DFT results

Crystal & Space group & System & Method & Remark & Result & lab value \\
\hline
Li1 Mg1 Pt4 & P$\bar{6}$ & - & PBE & - & lowest zone-center optical phonon frequency (negative if imaginary) 70.64 cm⁻¹ & - \\
Al1 In1 N3 Sc1 & P3m1 & -3% [1$\bar{1}$00] uniaxial strain & LDA & - & strain energy per atom 11.42 meV/atom; uniaxial stress (tension positive) -11.72 GPa & - \\
InSe & P63/mmc & started as wurtzite & r2SCAN & - & average DOS within approximately ±0.2 eV of the Fermi level 0.471 states/eV per atom; mean Fermi speed 6.319 10⁵ m/s & - \\
GeSnBr2I2 & R3m & - & rev-vdW-DF2 & - & cell length a 4.254 Å; c lattice constant 39.91 Å; density 4.818 g/cm3; mean distance to the closest neighbouring atom 2.994 Å; minimum distance from I to its nearest neighbors 3.022 Å; d$_{max}$ from I to its first coordination shell 3.166 Å & - \\
Pb1 Si5 & C2/m & - & PBE & doubtful: it includes the strain energy of another functional's geometry & ΔH$_{f}$ 0.19 eV per atom & - \\
LiInO2 & P41212 & - & PBEsol & - & cell length a 5.705 Å; c lattice constant 6.620 Å; density 4.739 g/cm3; mean distance to the closest neighbouring atom 1.968 Å & - \\
BiSbO$_{4}$ (bismuth antimonate) & P$\bar{4}$m2 & at 15 gigapascals & optB88-vdW & - & average DOS within approximately ±0.2 eV of the Fermi level 0.207 states/eV per atom & - \\
B1 N2 Na3 & P2$_{1}$/c & (100) plane strained biaxially by +1.6% & PBEsol & - & computed band gap E$_{g}$ 1.61 eV & - \\
CdSiAs2 & R3m & -2.4% biaxial strain in the (0001) plane & PBEsol & - & average volume per atom 23.7 Å³ per atom & - \\
Al1 Ga1 In1 Sb3 & P1 & P1 site ordering, fraction of unlike pairs = 56% & PET-OMAD-S (machine-learned potential) & - & average volume per atom 30.7 Å³ per atom & - \\
wurtzite indium nitride & - & +1.5% [1$\bar{1}$00] uniaxial strain & PBEsol & without LO-TO splitting & highest phonon wavenumber at q = 0 (without LO–TO splitting) 557 cm⁻¹ & InN (F-43m): highest zone-centre phonon = 457 cm⁻¹ (film, Raman scattering) \\
C1 N1 Y2 & R$\bar{3}$m & - & RPBE & - & average DOS within approximately ±0.2 eV of the Fermi level 0.696 states/eV per atom; mean Fermi speed 3.605 10⁵ m/s & - \\